DFT results

We ran DFT-LDA on VOCl [No. 59] and found that its net magnetization is 0.67 Bohr magnetons per atom.
When the (11-20) surface of CaGa2 [P63/mmc] (9.0 Å film) is calculated with DFT (PBE), the average nearest-neighbor distance ⟨dNN⟩ is 2.791 Å, the slab thickness d between the centres of the outermost atoms is 7.127 Å and the shortest interatomic contact is 2.630 Å.
When the (110) surface of TiMnGa2 [Pmmm] (8.8 Å film) is calculated with DFT (PBEsol), the surface energy is 1.46 J/m2.
We ran WC on Ca2F3Cl [No. 160] and found that its conduction-band effective mass is 0.55 mₑ.
When the indium gallium antimonide InGa3Sb4 [No. 215] is calculated with DFT (PBE), the longitudinal sound velocity vl (polycrystalline) is 3.739 km s⁻¹, the speed of sound (shear waves, polycrystal) is 2.130 km s⁻¹ and the Debye temperature from elastic constants is 222.9 K.
When the (100) facet of LaCuOSe [No. 129] (thickness t = 8.0 Å) is calculated with RPBE, the computed lowest direct bandgap is 1.643 eV. When bulk LaCuOSe (ZrCuSiAs type, P4/nmm) is measured, the band gap is 2.8 eV.
We ran DFT (PBE) on a neutral barium monovacancy in BaPbSO6 [No. 216] (supercell size: 36 atoms, reference: pure elements) and found that its E_f is 6.59 eV.
When the (11-20) facet of Sn2GeSeTe2 [No. 156] (thickness t = 4.3 Å) is calculated with DFT (PBEsol), the electron affinity (EA) is 3.90 eV.
When the (001) facet of tin germanide SnGe2 [No. 12] (H-capped slab of thickness 5.4 Å) is calculated with DFT-LDA, the ionization energy is 4.74 eV.
We ran DFT (PBE) on a neutral As-on-P antisite (site 3 of 3) in Ga6P5As [Pmm2] (24-atom cell) and found that its mean outward relaxation of the nearest neighbours around the defect is 0.064 Å and its largest atomic shift in the host crystal is 0.071 Å.
When Cd6TeSSe4 [Cm] is calculated with DFT (PBEsol), the S–neighbour distance averaged over the 4 closest atoms is 2.547 Å and the Te–neighbour distance averaged over the 4 closest atoms is 2.780 Å.
We ran HSE06@PBE on the (010) facet of gallium aluminum phosphide GaAl2P3 [No. 9] (thickness t = 11.7 Å) and found that its ionization energy is 6.07 eV.
When the neutral oxygen interstitial in rhombohedral Bi [No. 166] (supercell size: 32 atoms, reference: pure elements) is calculated with DFT (PBE), the E_f is -0.66 eV.
We ran DFT (PBEsol) on greenockite (CdS) and found that its compression modulus is 61 GPa. Experiment gives it a bulk modulus of 61.5 GPa.
We ran DFT (PBEsol) on the iron nickel carbide FeNi2C [No. 9] and found that its DOS within ~0.4 eV of EF is 0.766 states/eV per atom, its spin polarisation in the vicinity of the Fermi level is -36.24 %, its maximum site-projected spin moment is 1.760 Bohr magnetons and its ΔE_mix vs. R-3c Ni3C and R-3c Fe3C is 35.78 meV/atom.
When the (001) surface of CoNi2Si6 [Immm] (11.4 Å film) is calculated with DFT (PBE), the average nearest-neighbor distance ⟨dNN⟩ is 2.316 Å, the slab thickness d between the centres of the outermost atoms is 9.589 Å and the shortest interatomic contact is 2.270 Å.
We ran revTPSS on Na6AsPS4Se4 [No. 1] and found that its computed energy gap is 1.21 eV.
We ran DFT (PBEsol) on the (001) facet of bronze-phase TiO2 (thickness t = 6.3 Å) and found that its ionization energy is 6.93 eV. As measured, TiO2 (P42/mnm) has an ionisation energy of 7.36 eV (single crystal, (001) face, photoelectron spectroscopy).
We ran HSE06@PBE on the lithium tantalum niobium oxide Li2TaNbO6 [No. 146] and found that its computed widest DOS gap near the Fermi level EF is 5.470 eV and its computed energy gap between occupied and unoccupied states is 5.470 eV.
When CrAu4 intermetallic [No. 87] is calculated with DFT-LDA, the net magnetization is 0.73 Bohr magnetons per atom.
We ran DFT (PBE) on Ge2Si5C [No. 6] and found that its DOS within ~0.4 eV of EF is 0.133 states/eV per atom.
When a free-standing 2D crystal of titanium sulfide TiS2 [No. 164] (3-layer-thick film) is calculated with optB88-vdW, the E_vac − EF is 5.90 eV.
We ran HSE03 on the scandium aluminum nitride Sc3AlN4 [No. 12] and found that its computed lowest direct bandgap is 2.215 eV.
We ran PBE+D3(BJ) on a sheet of In6Se3Te2S [Cm] (2 layers) and found that its computed energy gap is 1.00 eV.
We ran DFT-LDA on the (100) surface of Co2Sb [P4/nmm] (9.3 Å film) and found that its DOS within ~0.2 eV of EF is 1.429 states/eV per atom, its spin polarisation in the vicinity of the Fermi level is -43.93 % and its maximum site-projected spin moment is 1.480 Bohr magnetons.
We ran DFT (PBEsol) on a neutral niobium monovacancy in barium strontium niobium oxide BaSrNb2O6 [No. 225] (simulation box of 30 atoms) and found that its mean outward relaxation of the nearest neighbours around the defect is 0.143 Å and its largest atomic shift in the host crystal is 0.465 Å.
When the magnesium cadmium zinc oxide MgCdZnO3 [No. 156] is calculated with DFT (PBE), the conduction-band effective mass is 0.15 mₑ.
When the (010) facet of monoclinic HfO2 [No. 14] (thickness t = 10.4 Å) is calculated with HSE06@PBE, the electron affinity (EA) is 1.59 eV. In experiments on HfO2 (phase not stated), the electron affinity is 2.5 eV.
When CoNiCu intermetallic [No. 12] is calculated with PET-OMat-S (machine-learned potential), the compression modulus is 175 GPa.
When the (11-20) facet of tin silicide SnSi3 [No. 156] (H-capped slab of thickness 10.0 Å) is calculated with LAK, the electron affinity (EA) is 3.13 eV.
We ran hybrid DFT (HSE06) on the (11-20) facet of alpha-GeTe (thickness t = 4.2 Å) and found that its ionization energy is 4.89 eV.
We ran DFT (PBEsol) on the niobium sulfide NbS2 [No. 136] and found that its lattice parameter a is 6.000 Å, its lattice parameter c is 3.290 Å, its density is 4.403 g/cc, its average nearest-neighbor distance ⟨dNN⟩ is 2.410 Å and its shortest interatomic contact is 2.410 Å. Measurements on NbS2 (rhombohedral, R3m) find a density of 4.4 g/cm³ (298 K).